Calculated properties

ZnTeO4 (No. 13), +3.6% isotropic strain within the (010) plane by MACE-MPA-0 (machine-learned potential) (remark: without LO-TO splitting) -> maximum zone-center phonon frequency (no LO-TO splitting) 661 1/cm
AlS (No. 166) by rev-vdW-DF2 (remark: without LO-TO splitting) -> maximum zone-center phonon frequency (no LO-TO splitting) 489 1/cm
Cu3Au-type MnNi3, -1.6% isotropic strain within the (001) plane by r2SCAN (remark: without LO-TO splitting) -> maximum zone-center phonon frequency (no LO-TO splitting) 311 1/cm
Cd2Mg2SeTe3 (No. 156), applied [1-100]–[11-20] shear of +3% by PBEsol (remark: without LO-TO splitting) -> maximum zone-center phonon frequency (no LO-TO splitting) 269 1/cm
wolframite-type NiMoO4, +1% isotropic strain within the (010) plane by PBEsol (remark: not the ground state; without LO-TO splitting) -> maximum zone-center phonon frequency (no LO-TO splitting) 777 1/cm; vs experiment: unstrained NiMoO4 (P2/c): highest zone-centre phonon 852 cm⁻¹ (polycrystal, 295 K, Raman spectroscopy)
KAg2PTe4 (I-42m) by PBEsol (remark: without LO-TO splitting) -> maximum zone-center phonon frequency (no LO-TO splitting) 329 1/cm
ZrTi2Se6 (P-3m1), -1.2% uniaxial strain along [1-100] by r2SCAN+D3(BJ) (remark: without LO-TO splitting) -> maximum zone-center phonon frequency (no LO-TO splitting) 303 1/cm
LuCuGe (P63/mmc) by PET-OMAD-S (machine-learned potential) (remark: without LO-TO splitting) -> maximum zone-center phonon frequency (no LO-TO splitting) 238 1/cm
CoSnF6 (No. 148) by r2SCAN (remark: without LO-TO splitting) -> maximum zone-center phonon frequency (no LO-TO splitting) 600 1/cm
La2RhAu (No. 38) by PET-MAD-S 1.6 (machine-learned potential) (remark: without LO-TO splitting) -> maximum zone-center phonon frequency (no LO-TO splitting) 124 1/cm
fluorite-type NiSi2, +2% isotropic strain within the (001) plane by HSE06 (remark: without LO-TO splitting) -> maximum zone-center phonon frequency (no LO-TO splitting) 370 1/cm
WAlSe4 (C2/m) by GAM (remark: without LO-TO splitting) -> maximum zone-center phonon frequency (no LO-TO splitting) 301 1/cm